Calculated properties

crystal, symmetry, case, functional, remark, result, lab value
hexagonal CuNiZr, #189, -, PBE, -, unit cell dimension a 6.763 angstrom; cell length c 3.437 angstrom; density 7.811 g/cc; mean nearest-neighbor separation 2.549 angstrom; shortest bond length from Zr to its first coordination sphere 2.688 angstrom; longest Zr–X distance (X = first-shell neighbor) 2.929 angstrom, -
hexagonal NiRu2Pt, #187, -, PET-OMat-S (machine-learned potential), without LO-TO splitting, maximum zone-center phonon frequency (no LO-TO splitting) 254 1/cm, -
TaWNi6, P-6m2, -1.6% biaxial strain in the (0001) plane, r2SCAN, -, calculated energy band gap 0.00 eV, -
hexagonal InAsS2, #187, -, PBEsol, -, cell volume per atom 21.8 Å3/atom, -
hexagonal MoWV2S8, #187, -, RPBE, -, N(E) within ~0.4 eV of EF 0.266 states/eV per atom; near-EF spin polarization -21.49 %; maximum local spin moment 0.722 μ_B, -
tetragonal ScBN2, #123, -, PBE, -, cell volume per atom 9.4 Å3/atom, -
orthorhombic Te, #51, -, PBEsol, -, N(E) within ~0.2 eV of EF 0.538 states/eV per atom; average Fermi velocity 11.54 10⁵ m/s; energy relative to the P3221 phase 22.53 meV/atom, -
D022 Al3Nb, #139, sheared by +0.75% between the [110] and [001] axes, r2SCAN, -, calculated energy band gap 0.00 eV, "unstrained Al3Nb (tI8 (Al3Ti type), I4/mmm): band gap 0 eV (a metal, no gap)"
Ca2SnZrO6, Fm-3m, -, PBE0@PBE, -, calculated energy band gap 6.19 eV, -
cubic BiTe, #225, -, PET-OMAD-S (machine-learned potential), without LO-TO splitting, maximum zone-center phonon frequency (no LO-TO splitting) 108 1/cm, "BiTe (P-3m1): highest zone-centre phonon 128 cm⁻¹ (film, Raman at room temperature)"
monoclinic ZnCd4MgTe6, #8, -, HSE06@PBE, -, calculated energy band gap 1.64 eV, -
cubic BiLa, #225, lattice fixed to that of LaSb, PBE, -, incompressibility 59 GPa, "BiLa (rock salt (B1), Fm-3m): bulk modulus 52 GPa (powder, high-pressure synchrotron XRD)"